Ca2 Cu1 O8 Rh3 (Cm, #8) was studied in PBEsol+U, where its largest longitudinal e equals 0.81 C/m², its largest longitudinal d equals 40.9 pC/N, its largest shear d equals 69.2 pC/N, its size of hydrostatic d equals 8.7 pC/N, its largest longitudinal g equals 190 mV m/N and its largest thickness coupling k2 equals 3.4 %.
BaSn3Te4 (Cmmm) was studied in r²SCAN+rVV10, where its formation energy equals -0.7 eV per atom.
Within r²SCAN, Li1 O5 Te1 V1 (P2<sub>1</sub>2<sub>1</sub>2<sub>1</sub>, #19) (at 300 kelvin) is found to have a frequency below which heat is carried (50%) of 43 cm-1 and a frequency below which heat is carried (90%) of 207 cm-1.
Bi2 O2 Se1 (I4/mmm, #139) was studied in r²SCAN, where its electronic permittivity equals 11.0, its refractive index equals 3.31, its birefringence equals 0.414, its reflectance below the gap equals 0.287, its electronic polarisability equals 17.1 Å³ per formula unit and its highest polar longitudinal frequency equals 513 cm-1. As measured, it has an electronic permittivity of 13.3 (single crystal, in the basal plane, infrared reflectivity fit).
Within r²SCAN + spin-orbit coupling, electron transport in Hf1 O6 Sb1 Y1 (P-31c, #163) is found to have a highest power factor over relaxation time (300 K) of 14 ×10¹⁰ W/(m K² s), a highest power factor over relaxation time (600 K) of 31 ×10¹⁰ W/(m K² s) and a highest power factor over relaxation time (900 K) of 40 ×10¹⁰ W/(m K² s).
Within r²SCAN + spin-orbit coupling, electron transport in F12 Pd1 Sb2 (P-1, #2) (remark: The undoped crystal's own electrons and holes change the coefficient by 10 μV/K or more up to 10¹⁸ per cm³ at 600 K and up to 10¹⁹ at 900 K, and the second set's often at heavier doping and lower temperature too. Those values hang on the gap, and on giving electrons and holes the same relaxation time. r2SCAN usually makes a gap too narrow. HSE06 gives these bands a gap of 2.87 eV; The electrons are so heavy that they may hop rather than move in bands, which the calculation assumes) is found to have a highest power factor over relaxation time (300 K) of 10 ×10¹⁰ W/(m K² s), a highest power factor over relaxation time (600 K) of 12 ×10¹⁰ W/(m K² s) and a highest power factor over relaxation time (900 K) of 10 ×10¹⁰ W/(m K² s).
F7 Sm1 Zr1 (P2<sub>1</sub>, #4) was studied in r²SCAN, where its mean on site force constant (Sm) equals 268 N/m, its mean on site force constant (Zr) equals 474 N/m and its mean on site force constant (F) equals 116 N/m.
AuAl (Pnma) was studied in r²SCAN, where its mean phonon frequency (Au) equals 82 cm-1 and its mean phonon frequency (Al) equals 245 cm-1.